HSE06 predicts that Li on Zn's site next to a vacancy of In in InGaZnO4 [P2/m] (an ordered alloy) (remark: Li_Zn–v_In(+1) can rearrange into a lower defect; the host may rearrange around Li_Zn–v_In(+1); a lower state of Li_Zn–v_In(+1) may be missing; Li_Zn–v_In can rearrange into a lower defect) has a μ_spin(q = +1) of 3 Bohr magnetons.

HSE06 gives Mg_Ga in rhombohedral Ga3AlO6 (gallium aluminum oxide) [R-3] (6c position, (x, y, z) = (0, 0, 0.18)) (remark: further charges may be stable) a transition level ε(+2/+1) measured from the VBM of 0.42 eV, a transition level ε(+2/+1) measured down from the CBM of 4.86 eV, a transition level ε(+1/-1) measured from the VBM of 0.80 eV and a transition level ε(+1/-1) measured down from the CBM of 4.49 eV.

HSE06 predicts that the (10-10) surface of Ba3CaNb2O9 [P-3m1] (ending in half a plane of BaCaO over 2 O, from the bulk band edges) has an electron affinity χ of 0.7 eV.

r2SCAN with HSE06 band edges gives Zn vacancy in AgZn3GaS5 [P1] (site 1a at 0.01 0.79 0.41, in the growth that favours it most) (remark: further charges may be stable) a defect formation energy at the valence band maximum (q = +2) of 1.58 eV, a defect formation energy at the valence band maximum (q = 0) of 1.97 eV, a defect formation energy at the valence band maximum (q = -1) of 2.60 eV and a defect formation energy at the valence band maximum (q = -2) of 3.63 eV.

HSE06 gives a (10-12)-oriented surface of hexagonal CaCuAs (calcium copper arsenide) [P6_3/mmc] (CuAs-terminated, with 2 Ca beneath, from the bulk band edges) a valence band maximum below the vacuum level of 3.3 eV.

r2SCAN+rVV10 with HSE06 band edges gives N_Ge in monoclinic Y4GeTe4 [C2/m] (in the growth environment that most promotes this defect) a defect formation energy at the valence band maximum (q = +1) of 1.48 eV and a defect formation energy at the valence band maximum (q = 0) of 1.65 eV.

r2SCAN+U gives the (100) surface of BiCrO3 [Pnma] (ending in 2 O over Bi, from the bulk band edges) an electron affinity χ of 2.8 eV.

r2SCAN+rVV10 gives hole self-trapping in monoclinic Sr2ZnBiP (strontium zinc bismuth phosphide) [P2_1/m] (remark: no self-trapped carrier was found) a trapping energy of 0.00 eV.

HSE06 gives rhombohedral CuAsBr [R-3m] a calculated monolayer band gap of 0.64 eV.

HSE06 gives Ag_i diffusion in anatase titania (q = +1) a migration barrier in all three dimensions of 0.82 eV.

r²SCAN predicts that Cl_i diffusion in cuprite dicopper oxide (q = -1) (remark: The lowest form's or the saddle's largest moves, in the smaller cell and then in HSE06, add up to over 0.8 Å, so HSE06's value is less sure) has a migration barrier in all three dimensions of 0.12 eV.

r²SCAN gives the orthorhombic intermetallic TaW3(110) surface [Cmcm] (TaW-terminated, with 2 W beneath) an azimuthally averaged tensile surface stress of 3.6 N/m.

DD-RSH-CAM predicts that N vacancy in YAl3N4 [Cm] (site 2a at 0.57 0 0.27) (remark: further charges may be stable) has a transition level ε(0/-1) measured from the VBM of 3.73 eV and a transition level ε(0/-1) measured down from the CBM of 0.57 eV.

r²SCAN gives a (0001)-oriented surface of hexagonal Zr5NiSb3 (zirconium nickel antimonide) [P6_3/mcm] (Zr2Ni-terminated, with Zr3Sb3 beneath) a WF of 3.1 eV.

r2SCAN with HSE06 band edges predicts that V_O in NASICON-type silver zirconium phosphate (Wyckoff position 36f (0.02, 0.2, 0.2)) (remark: further charges may be stable) has a transition level ε(+2/0) measured from the VBM of 2.37 eV, a transition level ε(+2/0) measured down from the CBM of 3.44 eV, a transition level ε(0/-1) measured from the VBM of 4.61 eV and a transition level ε(0/-1) measured down from the CBM of 1.21 eV.

r2SCAN+rVV10 with HSE06 band edges gives N vacancy in Ba3Sr3Sb2N2 [P63/mmc] (remark: further charges may be stable) a number of unpaired spins in charge state +3 of 0.00, a number of unpaired spins in charge state +2 of 1 and a number of unpaired spins in charge state +1 of 0.00.

HSE06 gives a random alloy of Sr4Ir0.5Pd0.5O6 [R-3c] a calculated band-gap energy of 1.5 eV.

r²SCAN gives the trigonal Dy2O2CN2(10-10) surface [P-3m1] (terminated by half a plane of CN2, with DyO beneath, from the bulk band edges) (remark: 4f levels left out) a valence band maximum below the vacuum level of 6.0 eV.

In the lab, SrZnSb2 (Pnma) shows a volume of 28.08 Å³/atom (diffraction). r2SCAN+rVV10 gives orthorhombic SrZnSb2 (strontium zinc antimonide) [Pnma] a cell volume per atom of 28 A^3/atom.

HSE06 gives a (010)-oriented surface of triclinic NaLiCO3 (lithium sodium carbonate) [P1] (Na-terminated, with Na and O beneath, from the bulk band edges) a valence band maximum below the vacuum level of 5.8 eV.

HSE06 predicts that monoclinic BiIBr4 [C2/c] has a calculated monolayer band gap of 2.94 eV.

r2SCAN+rVV10 predicts that a (010)-oriented surface of anorpiment (diarsenic trisulfide) (S-terminated, with S and As beneath) has an outward displacement of the outermost S atoms relative to the slab centre of 0.26 angstrom.

r²SCAN predicts that the tetragonal intermetallic YHfRu2(110) surface [P4/mmm] (YHfRu2-terminated, with YHfRu2 beneath) has a specific surface energy of 2.0 J/m².

r²SCAN predicts that the (001) surface of Y3Zn4Ga4 [Immm] (ending in Ga over 2 Zn) has an outward displacement of the outermost Ga atoms relative to the slab centre of -0.21 angstrom.